[DD-r2SCANH] SnH₂F₂ (space group C2/c): theoretical smallest direct gap = 8.558 eV
[DFT-PBEsol] tetragonal Lu₂Ge₂O₇ (remark: without LO-TO splitting): highest-frequency Γ mode without LO–TO splitting = 869 cm⁻¹
[rVV10] C₁₄H₁₄PtO₁₆ (space group P1̄): G_H = 9.98 GPa, isotropic Young's modulus in the Voigt–Reuss–Hill (VRH) scheme = 26.40 GPa, ν_VRH = 0.322
[DFT-PBEsol] RbCuCrTe2 (space group I-4m2): atomic volume = 27.1 Å3/atom
[DFT-PBEsol] MnFe (space group Cmmm), (010) biaxial strain, ε = -1.2% (remark: doubtful): near-Fermi-level density of states (DOS, window half-width ≈ 0.2 eV) = 0.998 states/eV per atom, maximum local spin moment = 1.365 Bohr magnetons, strain energy E_s = 3.252 meV/atom, mean in-plane stress σ_∥ (positive = tensile) = -4.094 GPa
[DFT-PBEsol] RbCaSbCl₆ (space group P312): lowest zone-center optical phonon frequency (negative if imaginary) = 30.21 cm⁻¹, ⟨ε_∞⟩ = 2.967, orientationally averaged refractive index in the long-wavelength limit = 1.722, double refraction (n_e − n_o) = -0.126
[DFT-PBEsol] MgHf₄TiNi₆ (space group Imm2), (001) biaxial strain, ε = +0.5%: near-Fermi-level density of states (DOS, window half-width ≈ 0.4 eV) = 0.792 states/eV per atom, strain energy E_s = 0.409 meV/atom, mean in-plane stress σ_∥ (positive = tensile) = 0.980 GPa
[vdW-DF2] Co₃N (space group P6₃22), (112̄0) biaxial strain, ε = -1%: magnetic moment per atom = 0.50 Bohr magnetons per atom
[HSE06+D3] GeSn₂S₄Se₂ (space group C2/m): theoretical E_g = 1.47 eV
[DFT (r2SCAN)] KIrO2 (space group P-3m1): CBM effective mass = 0.94 m_0
[DFT (LDA)] LaCu (space group P6₃/mmc): ΔE_f = -0.09 eV atom⁻¹
[PET-OMat-S (machine-learned potential)] Ba₃MnO₄ (space group R3̄c): single-crystal elastic constant C44 = 30.85 GPa, ν_VRH = 0.310, longitudinal wave speed c_L in a polycrystal = 4.316 km/s, polycrystalline shear wave velocity = 2.267 km/s, Debye temperature Θ_D from the average sound velocity = 279.0 K
[v2-sregTM] Cd3HgS4 (space group Amm2), -1.5% biaxial strain in the (010) plane: median of the optical transition energies = 5.294 eV
[PBEsol+DMFT] Fe2Si (space group P-3m1), -1.6% uniaxial strain along [0001]: maximum dynamically screened moment of a d shell in the paramagnetic state = 2.292 Bohr magnetons, largest equal-time local magnetic moment of any d shell = 2.566 Bohr magnetons
[DFT-PBEsol] FeZn₂Al₃Ga₃ (space group P6̄2m): lattice constant a = 7.085 Å, c lattice constant = 3.119 Å, ρ = 5.839 g/cm3, avg. NN distance r_NN = 2.537 Å
[DFT (r2SCAN)] Na₂MgHgF₆ (space group R3): ΔE_f = -2.81 eV atom⁻¹
[hybrid DFT (HSE06)] CsRb2Ag3As2 (space group R-3m), -3% biaxial strain in the (0001) plane: theoretical smallest direct gap = 1.872 eV, strain energy E_s = 6.312 meV/atom, mean in-plane stress σ_∥ (positive = tensile) = -1.104 GPa
[PET-OMat-S (machine-learned potential)] Ti₈Co₃Ag (space group P4/mmm): single-crystal elastic constant C44 = 65.61 GPa, ν_VRH = 0.302, longitudinal wave speed c_L in a polycrystal = 5.839 km/s, polycrystalline shear wave velocity = 3.108 km/s, Debye temperature Θ_D from the average sound velocity = 418.6 K
[evGW@r2SCAN] Sr₃MoO₆ (space group C2/m), external pressure of 20 GPa: theoretical E_g = 4.63 eV
[DFT-PBEsol] Lu₃SiN (space group Cmcm), fixed Y₃SiN cell: near-Fermi-level density of states (DOS, window half-width ≈ 0.2 eV) = 0.747 states/eV per atom
[DFT-PBEsol] ordered MgS₀.₅Se₀.₅ (space group I4₁/amd): ΔE_f = -1.37 eV atom⁻¹
[EAM (force field)] Co2NiAl2 (space group R3m) (remark: without LO-TO splitting): highest-frequency Γ mode without LO–TO splitting = 332 cm⁻¹
[hybrid DFT (HSE06)] Rb2SnSb2 (space group Ibam): lattice constant a = 7.831 Å, lattice parameter b = 14.95 Å, c lattice constant = 7.522 Å, ρ = 4.021 g/cm3, avg. NN distance r_NN = 3.216 Å
[EAM (force field)] Pt3Cu2Al (space group Cmmm) (remark: doubtful: it relaxed to a cell whose proportions differ from the given one's by over 8%): G_H = 54.44 GPa, isotropic Young's modulus in the Voigt–Reuss–Hill (VRH) scheme = 149.3 GPa, ν_VRH = 0.371, longitudinal wave speed c_L in a polycrystal = 4.194 km/s, polycrystalline shear wave velocity = 1.900 km/s, Debye temperature Θ_D from the average sound velocity = 267.4 K
[r2SCAN+D4] XeF₂ (space group I4/mmm): ΔE_f = -0.61 eV atom⁻¹; vs measured: formation enthalpy -164 kJ/mol (solid, 298 K)
[BLYP+D3] Cd₄HgTe₂Se₃ (space group Cm): theoretical E_g = 0.00 eV
[DFT (r2SCAN)] RuTi₂O₆ (space group P312), (0001) biaxial strain, ε = +0.75%: theoretical E_g = 0.00 eV
[DFT (LDA)] TaMoAsBi (space group Imm2): near-Fermi-level density of states (DOS, window half-width ≈ 0.2 eV) = 0.739 states/eV per atom, average electron speed at the Fermi level = 3.530 10⁵ m/s
[DFT-PBEsol] CaNi₃Si₂ (space group P6/mmm), (101̄0) biaxial strain, ε = -1%: near-Fermi-level density of states (DOS, window half-width ≈ 0.2 eV) = 0.617 states/eV per atom, strain energy E_s = 2.681 meV/atom, mean in-plane stress σ_∥ (positive = tensile) = -3.068 GPa
[HSEsol] LaC2 (space group Fm-3m): atomic volume = 17.2 Å3/atom; vs measured: LaC2 (I4/mmm): volume 16.95 Å³/atom (diffraction)
[DFT (r2SCAN)] BaSrGa₂Cl₁₀ (space group Imm2): ΔE_f = -1.80 eV atom⁻¹
[DFT (r2SCAN)] Cu₃ZnAl₂ (space group Cmmm): ρ = 6.751 g/cm3, avg. NN distance r_NN = 2.539 Å